DFT results

According to HSE06, FeGaO$_{3}$ in C2/m, No. 12 has a theoretical lowest direct bandgap of 3.76 eV, a density of 5.30 g/cm3 and a decomposition energy ΔE$_{d}$ (compound minus competing phases) of 15 meV/atom. When FeGaO3 (phase not stated) is measured, the density is 5.53 g/cm³ (Ga(2-x)Fe(x)O3 with x about 1, orthorhombic). When FeGaO3 (rhombohedral, R3c) is measured, the band gap is 2.26 eV (film, nanostructure, UV-vis absorption). According to r²SCAN, BaSrTiGeO$_{6}$ in F-43m, No. 216 has a volume per atom of 11.9 Å³/atom. According to r²SCAN, MnTi$_{3}$O$_{8}$ in P-4m2, No. 115 has a shear modulus of 65 GPa and a Young's modulus of 176 GPa. According to QSGW, TiSi2O6 in C2/c has a theoretical bandgap energy of 7.68 eV.